DFT (PBEsol) predicts that FeNi3S4 (P-43m, no. 215) has an atomic volume of 16.0 Å³ per atom.
r2SCAN meta-GGA predicts that Pt4Cu3 (R3, no. 146) has a lattice parameter a of 7.138 Å, a c lattice constant of 6.604 Å, a ρ_calc of 16.60 g cm⁻³, a nearest-neighbor distance averaged over all atoms of 2.667 Å, a minimum first-shell coordination distance d_min of Cu of 2.651 Å and a longest Cu–X distance (X = first-shell neighbor) of 2.718 Å.
DFT (PBEsol) gives La3Y2LuO9 (P3m1) (-1.5% biaxial strain in the (10-10) plane) a calculated bandgap of 3.31 eV.
rev-vdW-DF2 predicts that NiSeBr (C2/m, no. 12) has an atomic volume of 24.0 Å³ per atom.
HSE06 hybrid DFT predicts that Mn2Fe3Pt2Ni (Pmm2) (at 6 GPa) (remark: not the ground state; doubtful: it relaxed to a cell whose proportions differ from the given one's by over 8%) has an atomic volume of 13.6 Å³ per atom.
As measured, C34H42N6NiS4 (P-1) at ambient pressure has a volume of 10.96 Å³/atom (296 K, diffraction). r2SCAN+D3(BJ) predicts that C34H42N6NiS4 (P-1) (at 1.5 GPa) has an atomic volume of 9.0 Å³ per atom.
DFT (PBEsol) predicts that Sr6SiGeO2 (P4/mmm, no. 123) has an elastic stiffness c44 of 39.28 GPa, a Hill-averaged Poisson ratio of 0.188, a longitudinal wave speed cL in a polycrystal of 4.905 km/s, a polycrystalline shear wave velocity of 3.042 km/s and an elastic-constant Debye temperature TD of 342.1 K.
r2SCAN meta-GGA predicts that IrCo5Ni (Cmcm, no. 63) (remark: doubtful) has an atomic volume of 11.4 Å³ per atom.
DFT-LDA gives Pt5Ru (Cmmm, no. 65) an electronic density of states near the Fermi level (within about 0.2 eV) of 1.589 states/eV per atom.
HSE06 hybrid DFT gives Sr3PbSn2O9 (P-3m1, no. 164) (lattice parameters set to Ba3PbSn2O9 values) a calculated minimum direct energy gap of 1.658 eV.
DFT (PBEsol) gives Hf6NiBi2 (P-62m, no. 189) an atomic volume of 20.8 Å³ per atom.
MACE-MPA-0 (machine-learned potential) predicts that VCr7 (I4/mmm, no. 139) (under 6 GPa) has an elastic stiffness c44 of 93.54 GPa, a Hill-averaged Poisson ratio of 0.285, a longitudinal wave speed cL in a polycrystal of 7.392 km/s, a polycrystalline shear wave velocity of 4.054 km/s and an elastic-constant Debye temperature TD of 593.2 K.
In experiments on CaMoO4 (I41/a), the band gap is 4.5 eV (tetragonal scheelite, single crystal, optical absorption). SCAN predicts that powellite (CaMoO4) has a calculated bandgap of 3.73 eV.
DD-RSH-CAM predicts that CIN (R3m, no. 160) has a calculated bandgap of 7.60 eV.
DFT-LDA gives PbGe3C2 (P3m1, no. 156) (-1.5% biaxial strain parallel to (11-20)) a calculated bandgap of 0.00 eV.
r2SCAN meta-GGA gives Cd6Au (R-3, no. 148) (remark: without LO-TO splitting) an ω_max(Γ) of 147 cm^-1.
DFT (PBEsol) gives TaNbCo6 (Pmm2) a softest optical mode frequency at q = 0 (negative if unstable) of 119.0 cm^-1.
r2SCAN meta-GGA predicts that MoRuAl (P-6m2, no. 187) has a calculated bandgap of 0.00 eV.
HSE06 hybrid DFT predicts that Lu2C2N4O (C2/c) (-1% biaxial strain in the (001) plane) has a lattice parameter a of 12.52 Å, a cell parameter along the b axis of 5.726 Å, a c lattice constant of 5.793 Å, a ρ_calc of 7.338 g cm⁻³, a nearest-neighbor distance averaged over all atoms of 1.563 Å and a minimum first-shell coordination distance d_min of N of 1.218 Å.
r2SCAN meta-GGA gives Pt5AgP (P4/mmm, no. 123) an elastic stiffness c33 of 300.6 GPa, an elastic stiffness c44 of 49.23 GPa, a Hill-averaged Poisson ratio of 0.382, a longitudinal wave speed cL in a polycrystal of 4.192 km/s, a polycrystalline shear wave velocity of 1.830 km/s and an elastic-constant Debye temperature TD of 246.6 K.
HSE06 hybrid DFT gives Lu8O8H7F (R3m, no. 160) (under 10 GPa) a dilatation ΔV/V of -6.624 %.
r2SCAN+D3(BJ) gives Nb16CuPt (Cmmm) (+2.4% biaxial strain in the (010) plane) an atomic volume of 17.5 Å³ per atom.
PET-OMAD-S (machine-learned potential) gives Sn2GeC (P-6m2, no. 187) a ΔHf of 0.62 eV atom⁻¹.
r2SCAN meta-GGA gives LaAg2Ga2 (I4/mmm, no. 139) (lattice parameters set to LaAg2Si2 values) a calculated bandgap of 0.00 eV.